{"formula": "Mg₆SSe₂Te₃", "sg": "Pm", "case": "+2.4% isotropic strain within the (100) plane", "xc": "r²SCAN", "lattice constant a [Å]": 7.356, "lattice constant b [Å]": 4.462, "lattice constant c [Å]": 10.89, "density [g/cm³]": 3.341, "mean distance to the nearest neighbour [Å]": 2.613, "shortest distance from S to its first shell of neighbours [Å]": 2.511}
{"formula": "Al₂SnTe", "sg": "I4̄2d", "xc": "r²SCAN", "lattice constant a [Å]": 6.223, "lattice constant c [Å]": 12.54, "density [g/cm³]": 4.108, "mean distance to the nearest neighbour [Å]": 2.673}
{"formula": "SrZnO₂", "sg": "R3̄m", "xc": "HSE", "lattice constant a [Å]": 3.823, "lattice constant c [Å]": 17.95, "density [g/cm³]": 4.058, "mean distance to the nearest neighbour [Å]": 1.943, "shortest distance from Zn to its first shell of neighbours [Å]": 1.746, "longest distance from Zn to its first shell of neighbours [Å]": 1.746}
{"formula": "LaRhPt", "sg": "Imma", "xc": "r²SCAN", "lattice constant a [Å]": 5.433, "lattice constant b [Å]": 5.501, "lattice constant c [Å]": 7.736, "density [g/cm³]": 12.55, "mean distance to the nearest neighbour [Å]": 2.883}
{"formula": "AgBC₄N₄", "sg": "P4̄3m", "xc": "r²SCAN", "lattice constant a [Å]": 5.743, "density [g/cm³]": 1.952, "mean distance to the nearest neighbour [Å]": 1.303, "shortest distance from C to its first shell of neighbours [Å]": 1.150, "longest distance from C to its first shell of neighbours [Å]": 1.150, "lab value": "a = 5.732 Å (single crystal, single-crystal X-ray diffraction), density = 1.964 g/cm³ (cubic, X-ray density)"}
{"formula": "LaRh₂PtB", "sg": "P4/mmm", "xc": "r²SCAN", "lattice constant a [Å]": 4.319, "lattice constant c [Å]": 4.254, "density [g/cm³]": 11.52, "mean distance to the nearest neighbour [Å]": 2.321}
{"formula": "AlN", "sg": "P4₂/mnm", "case": "under uniaxial strain of -3% in the [110] direction", "xc": "r²SCAN", "lattice constant a [Å]": 5.212, "lattice constant c [Å]": 3.125, "density [g/cm³]": 3.208, "mean distance to the nearest neighbour [Å]": 1.855, "shortest distance from N to its first shell of neighbours [Å]": 1.846, "longest distance from N to its first shell of neighbours [Å]": 1.901, "lab value": "unstrained AlN (hexagonal, P63mc): density = 3.28 g/cm³"}
{"formula": "AlSCl", "sg": "P3m1", "case": "under uniaxial strain of +1% in the [11̄00] direction", "xc": "HSE06+D3", "lattice constant a [Å]": 3.649, "lattice constant c [Å]": 6.311, "density [g/cm³]": 2.171, "mean distance to the nearest neighbour [Å]": 2.151, "shortest distance from Cl to its first shell of neighbours [Å]": 2.076, "longest distance from Cl to its first shell of neighbours [Å]": 2.076, "lab value": "unstrained AlSCl (orthorhombic): density = 1.87 g/cm³"}
{"formula": "Fe₅Ni", "sg": "P4/mmm", "xc": "r²SCAN", "remark": "not the ground state", "lattice constant a [Å]": 2.473, "lattice constant c [Å]": 11.52, "density [g/cm³]": 7.965, "mean distance to the nearest neighbour [Å]": 2.473}
{"formula": "B19 WIr", "sg": "Pmma", "case": "+1.5% isotropic strain within the (100) plane", "xc": "r²SCAN", "lattice constant a [Å]": 4.414, "lattice constant b [Å]": 2.808, "lattice constant c [Å]": 4.899, "density [g/cm³]": 20.57, "mean distance to the nearest neighbour [Å]": 2.717, "shortest distance from Ir to its first shell of neighbours [Å]": 2.717, "lab value": "WIr (Pmma): a = 4.452, b = 2.76, c = 4.811 Å (diffraction, on the paper's own axes)"}
{"formula": "CaMgGa₂Al", "sg": "I4̄m2", "xc": "r²SCAN", "lattice constant a [Å]": 4.277, "lattice constant c [Å]": 11.40, "density [g/cm³]": 3.677, "mean distance to the nearest neighbour [Å]": 2.712}
{"formula": "HfTaS₃Se", "sg": "P3m1", "xc": "r2SCAN+rVV10", "lattice constant a [Å]": 3.533, "lattice constant c [Å]": 11.96, "density [g/cm³]": 6.869, "mean distance to the nearest neighbour [Å]": 2.525}
{"formula": "MnCo₂Sn", "sg": "Fm3̄m", "xc": "r²SCAN", "lattice constant a [Å]": 5.952, "density [g/cm³]": 9.185, "mean distance to the nearest neighbour [Å]": 2.577, "shortest distance from Mn to its first shell of neighbours [Å]": 2.577, "longest distance from Mn to its first shell of neighbours [Å]": 2.577, "lab value": "a = 5.999 Å (L2_1 Heusler)"}
{"formula": "Mg3Zr2", "sg": "R-3m", "case": "+2% biaxial strain in the (0001) plane", "xc": "r²SCAN", "lattice constant a [Å]": 3.291, "lattice constant c [Å]": 38.55, "density [g/cm³]": 3.518, "mean distance to the nearest neighbour [Å]": 3.153, "shortest distance from Mg to its first shell of neighbours [Å]": 3.203, "longest distance from Mg to its first shell of neighbours [Å]": 3.291}
{"formula": "ZrSSe", "sg": "P3m1", "case": "at 4.5 GPa", "xc": "r2SCAN+D3(BJ)", "lattice constant a [Å]": 3.655, "lattice constant c [Å]": 5.671, "density [g/cm³]": 5.119, "mean distance to the nearest neighbour [Å]": 2.577, "shortest distance from S to its first shell of neighbours [Å]": 2.534, "longest distance from S to its first shell of neighbours [Å]": 2.534}
{"formula": "3R-NbSe₂", "sg": "R3m", "xc": "r2SCAN+D3(BJ)", "lattice constant a [Å]": 3.459, "lattice constant c [Å]": 19.15, "density [g/cm³]": 6.298, "mean distance to the nearest neighbour [Å]": 2.597, "shortest distance from Se to its first shell of neighbours [Å]": 2.595, "longest distance from Se to its first shell of neighbours [Å]": 2.600, "lab value": "a = 3.45 Å (3R); NbSe2 (P63/mmc): density = 6.3 g/cm³"}